We ran AM05 on cubic platinum monosilicide (#198) and found that its V/N is 14.6 Å³/atom. In the lab, PtSi (Pnma) shows a volume of 14.79 Å³/atom (diffraction).

We ran PBE+U on Sr6Gd2In4O15 (C2) and found that its V/N is 16.6 Å³/atom.

When SiS2 (P21/c) is calculated with revPBE+D3(BJ), the V/N is 20.9 Å³/atom. Experiment gives SiS2 (I-42d) a volume of 21.34 Å³/atom (diffraction).

When rhombohedral HfZr2WBr12 (#166) is calculated with PET-MAD-S 1.6 (machine-learned potential), the V/N is 35.9 Å³/atom.

We ran GFN1-xTB (tight binding) on WMo3S8 (Pmm2) (remark: doubtful: it relaxed to a cell whose proportions differ from the given one's by over 8%) and found that its V/N is 17.6 Å³/atom.

We ran r²SCAN on orthorhombic As3N5 (#44) (+2.4% (100) biaxial strain) and found that its V/N is 11.9 Å³/atom.

When GaGeInO4 (R3m) is calculated with SevenNet-0 (machine-learned potential), the V/N is 13.7 Å³/atom.

When Co2NiSn2S2 (C2/m) (+1% uniaxial strain along [001]) is calculated with GGA-PBEsol, the V/N is 15.3 Å³/atom.

When 3C-carborundum (#216) ([001] axis strained uniaxially by -1%) is calculated with MEAM (force field), the V/N is 10.3 Å³/atom. Experiment gives unstrained SiC (F-43m) a volume of 10.35 Å³/atom (diffraction).

We ran AM05 on rock-salt ZrC (Fm-3m) and found that its V/N is 12.7 Å³/atom. Experiment gives it a volume of 12.98 Å³/atom (298 K, diffraction).

We ran PET-OMat-S (machine-learned potential) on rutile titania (#136) (+0.5% (001) biaxial strain) and found that its V/N is 10.8 Å³/atom. Experiment gives unstrained TiO2 (P42/mnm) a volume of 10.40 Å³/atom (diffraction).

We ran MACE-MPA-0 (machine-learned potential) on tetragonal TiZrCu (#107) and found that its V/N is 17.4 Å³/atom.

We ran GGA-PBEsol on monoclinic Nb2MoVO8 (#6) ([100] axis strained uniaxially by +1%) and found that its V/N is 11.0 Å³/atom.

When orthorhombic CuAuSn8 (#21) is calculated with GGA-PBE, the V/N is 25.9 Å³/atom.

When K2AuFeH6 (P4/mmm) is calculated with GGA-PBEsol, the V/N is 11.6 Å³/atom.

We ran GGA-PBEsol on VNbS4 (Cmmm) and found that its V/N is 18.2 Å³/atom.

When monoclinic HfZr2SnS8 (#12) (+3% (001) biaxial strain) is calculated with GGA-PBE, the V/N is 25.2 Å³/atom.

We ran PBE+D3(BJ) on trigonal HfSnTe4 (#164) and found that its V/N is 30.0 Å³/atom.

When trigonal Ag2Pb3 (#164) is calculated with r²SCAN, the V/N is 26.7 Å³/atom.

When CoTiO3 (R-3) is calculated with PET-OMat-S (machine-learned potential), the V/N is 10.5 Å³/atom. Experiment gives it a volume of 10.31 Å³/atom (diffraction).

We ran PET-OMat-S (machine-learned potential) on cubic La2TiMnO6 (#225) and found that its V/N is 12.6 Å³/atom.

We ran PET-OMat-S (machine-learned potential) on hexagonal BeLa2Sb2Se (#187) and found that its V/N is 36.4 Å³/atom.

We ran PET-OMat-S (machine-learned potential) on cubic AuCdSb (#216) ([001] axis strained uniaxially by +1.2%) and found that its V/N is 25.1 Å³/atom.

When antiperovskite Ti3InN is calculated with GGA-PBEsol, the V/N is 14.3 Å³/atom.

We ran PET-OMat-S (machine-learned potential) on rhombohedral Na2TaNbO6 (#146) (+1.5% (0001) biaxial strain) and found that its V/N is 13.7 Å³/atom.

We ran MACE-MPA-0 (machine-learned potential) on Fe3Co2Ni7 (Pmm2) and found that its V/N is 11.2 Å³/atom.

We ran DFT-LDA on wurtzite ZnSe (P63mc) and found that its V/N is 21.7 Å³/atom. As measured, it has a volume of 22.39 Å³/atom (diffraction).

We ran vdW-DF-cx on tetragonal SrCaSn2O6 (#123) and found that its V/N is 13.6 Å³/atom.

We ran PET-MAD-S 1.6 (machine-learned potential) on 2H-calcium digermanide and found that its V/N is 23.5 Å³/atom.

We ran GGA-PBEsol on orthorhombic Fe2Co (#69) and found that its V/N is 10.9 Å³/atom.

When monoclinic PtPdTe4 (#14) ([001] axis strained uniaxially by -1.2%) is calculated with GGA-PBEsol, the V/N is 23.7 Å³/atom.

When tetragonal GeSi6C7 (#119) is calculated with GFN1-xTB (tight binding), the V/N is 11.4 Å³/atom.